First-principles data

Cs<sub>3</sub>CeAc<sub>3</sub>S<sub>8</sub> (space group R-3m, #166) by r²SCAN+rVV10 → average partial charge on cesium by Bader partitioning 0.81 e, average partial charge on cerium by Bader partitioning 1.98 e, average partial charge on actinium by Bader partitioning 2.07 e, average partial charge on sulfur by Bader partitioning -1.33 e
CaMnBi<sub>2</sub> (space group P4/nmm, #129) by r²SCAN+rVV10 → theoretical bandgap 0.0 eV [lab value: band gap 0 eV (a metal, no gap)]
V<sub>3</sub>Cl<sub>8</sub> (space group C2/m, #12) by r²SCAN+U+rVV10 → in-plane hole effective mass 8.3 mₑ, density-of-states mass m<sub>d</sub>* for holes 12 mₑ, valence-band effective DOS at 300 K 1e+21 cm^-3, splitting between the top valence band and the next same-spin band 0.35 eV, depth of the opposite-spin valence-band top below the VBM 2.03 eV
Rb<sub>2</sub>AgPuCl<sub>6</sub> (space group I4/m, #87) by r²SCAN+U → average Bader volume per Rb atom 30.4 Å3, average Bader volume per Ag atom 19.4 Å3, average Bader volume per Pu atom 20.2 Å3, average Bader volume per Cl atom 33.8 Å3
Sr<sub>2</sub>ZnO<sub>3</sub> (space group C2/c, #15) by DFT (r2SCAN) → density of states effective mass for electrons 0.38 mₑ, N<sub>C</sub> (300 K) 5.9e+18 cm^-3, gap to the next-higher conduction band 0.98 eV, hole mass 3.0 mₑ, density-of-states mass m<sub>d</sub>* for holes 3.9 mₑ, valence-band effective DOS at 300 K 2e+20 cm^-3
Zr<sub>2</sub>CoIrBi<sub>2</sub> (space group Pm, #6) by DFT (r2SCAN) → b-axis hole effective mass 0.54 mₑ, hole effective mass m<sub>h</sub>* at 2° from [100] 0.66 mₑ, m<sub>h</sub>* (2° from c*) 3.2 mₑ
MgCrNi<sub>6</sub> (space group P4/mmm, #123) by DFT (r2SCAN) → plasma frequency ω<sub>p</sub> 3.15 eV, root mean square (RMS) electron velocity on the Fermi surface 2.05 ×10⁵ m/s, figure of merit ρ<sub>0λ</sub> 14.0 ×10⁻¹⁶ Ω m², minimum plasma energy ħω_p 2.20 eV, ω<sub>p</sub>,max 3.53 eV, ρλ along the most favorable axis 11.4 ×10⁻¹⁶ Ω m²
GeSe (space group R3m, #160) by DFT (r2SCAN) → bulk elastic modulus 32 GPa [lab value: GeSe (Pnma): bulk modulus 37.9 GPa]